Simulation summary

Formula & Space group & Case & lab value & Functional & Volume [Å^3/atom] \\
\hline
PtAl$_2$ & Pnma & - & PtAl2 (Fm-3m): volume = 17.20 Å³/atom (diffraction) & r2SCAN & 15.4 \\
Sc2RhSi2 & Immm & - & - & r2SCAN & 16.8 \\
Rb$_5$AuBi$_2$ & P6$_3$/mmc & - & - & r2SCAN+rVV10 & 44.9 \\
ZrMnAs & Pnma & - & - & r2SCAN & 16.6 \\
Cs$_{18}$Cu$_7$O$_8$Te$_5$ & P1 & - & - & r2SCAN & 37.4 \\
NaCr$_2$F$_6$ & Pmn2$_1$ & - & - & r2SCAN & 12.7 \\
schafarzikite-type NiSb$_2$O$_4$ & - & - & volume = 14.79 Å³/atom (diffraction) & r2SCAN+U+rVV10 & 14.8 \\
RbFeMo2O8 & P-3m1 & - & - & r2SCAN+U & 17.6 \\
MgNiGa & Imma & - & - & r2SCAN & 14.4 \\
Cu2S & Fm-3m & - & Cu2S (P43212): volume = 15.02 Å³/atom (diffraction) & r2SCAN & 14.1 \\
LiNi$_2$CrO$_4$ & P-1 & - & - & r2SCAN+U & 8.9 \\
CoFe2O2F4 & P21/c & - & - & r2SCAN+U & 11.2 \\
ReMn$_6$Ir$_6$ & I4mm & - & - & r2SCAN & 13.8 \\
calcite-type CrBO$_3$ & - & - & volume = 8.59 Å³/atom (diffraction) & r2SCANh & 8.6 \\
monoclinic Ag$_2$CO$_3$ & - & - & volume = 12.57 Å³/atom (diffraction) & r2SCAN+D4 & 12.2 \\
Mo$_2$ReAlSi$_5$ & I4mm & - & - & r2SCAN & 13.4 \\
RaCuSi$_2$O$_6$ & P4/mmm & - & - & r2SCAN & 14.6 \\
KCdCl3 & Pnma & - & - & r2SCAN & 25.9 \\
Be$_6$B$_2$O$_9$ & P2$_1$ & - & - & r2SCAN & 6.9 \\
ZnGeN$_2$ & I-42d & - & ZnGeN2 (Pna21): volume = 11.40 Å³/atom (diffraction) & HSE06 & 11.3 \\
IrPb$_2$ & Fm-3m & - & - & r2SCAN & 24.3 \\
orthorhombic MnNiSi & - & - & - & r2SCAN & 12.0 \\
HfB$_2$ & R-3m & - & HfB2 (P6/mmm): volume = 9.90 Å³/atom (diffraction) & PBE & 10.9 \\
(H3O)Cl·H2O & Cm & no spin & H5ClO2 (P21/c): volume = 9.90 Å³/atom (diffraction) & optB86b-vdW & 9.6 \\
Ba3P2Se8 & C2/c & - & - & r2SCAN+rVV10 & 29.3 \\
NaAcTcO4 & Aem2 & - & - & r2SCAN & 13.9 \\
SrOs$_2$O$_6$ & C2/m & - & - & r2SCAN & 12.9 \\
MoReCl$_7$ & P2$_1$/c & - & - & r2SCAN+U+rVV10 & 23.9 \\
KNaNb$_2$O$_4$ & R-3m & - & - & r2SCAN+rVV10 & 11.7 \\
half-Heusler MgCuSb & - & - & volume = 19.55 Å³/atom (diffraction) & PBE & 20.4 \\
Np$_2$Pt$_3$Si$_4$ & P2$_1$/c & - & - & r2SCAN & 17.8 \\
YBO$_3$ & P6$_3$22 & - & YBO3 (Cmcm): volume = 10.89 Å³/atom (diffraction) & r2SCAN & 12.0 \\